| Crystal | Space group | System | Method | Result | experiment |
|---|---|---|---|---|---|
| Rh2VGa | Fm-3m | - | DFT (PBE) | calculated density 9.69 g cm⁻³; energy relative to competing phases 46 meV atom⁻¹; cohesion energy 5.35 eV atom⁻¹; density of states at the Fermi level 1.49 per eV per atom | - |
| BaCrMnAs2 | Cccm | - | r2SCAN meta-GGA | calculated density 5.73 g cm⁻³; energy relative to competing phases 7 meV atom⁻¹; cohesion energy 3.75 eV atom⁻¹; density of states at the Fermi level 0.41 per eV per atom | - |
| CaCeF6 | P42/m | - | r2SCAN meta-GGA | total magnetic moment per atom 0.0 μB per atom | - |
| Ti2N2BrCl | Pmmn | gap: HSE06, wavelength: 589, thickness: 500 | r2SCAN+D3 with independent particles and HSE06's gap, at 589 nm | real refractive index (589 nm) 2.78; 589 nm birefringence 0.668 | - |
| Mg4P2Te | R-3m | - | r2SCAN+rVV10 | formation energy per atom -0.8 eV atom⁻¹ | - |
| Cr | Im-3m | no spin | r2SCAN meta-GGA | calculated density 7.63 g cm⁻³; cohesion energy 3.23 eV atom⁻¹; density of states at the Fermi level 0.59 per eV per atom | Cr (Im-3m): density 7.19 g/cm³ (at STP), cohesive energy 397 kJ/mol, or 4.11 eV per atom (atomization energy) |
| CsNbI3 | P63/mmc | - | DFT (PBE) | largest atomic magnetic moment 1.39 μ_B; spontaneous magnetization 0.11 T | - |
| FrTaCl6 | F-43m | - | HSEsol | atomic volume 36 A^3/atom | - |
| tungsten trioxide | P4/nmm | - | r2SCAN meta-GGA | calculated density 6.90 g cm⁻³; energy relative to competing phases 10 meV atom⁻¹; cohesion energy 6.43 eV atom⁻¹ | WO3 (P21/c): density 7.16 g/cm³ (crystalline, approximate), cohesive energy 2439.8 kJ/mol (enthalpy of atomisation at 298.15 K) |
| α-mercuric iodide | P42/nmc | - | r2SCAN+rVV10 | atomic volume 40 A^3/atom | volume 39.46 Å³/atom (diffraction) |
| Ra2SbBr | Fm-3m | - | HSEsol | total magnetic moment per atom 0.0 μB per atom | - |
| Mn2FeCl7 | P1 | - | r2SCAN+rVV10 | calculated density 3.20 g cm⁻³; cohesion energy 3.55 eV atom⁻¹ | - |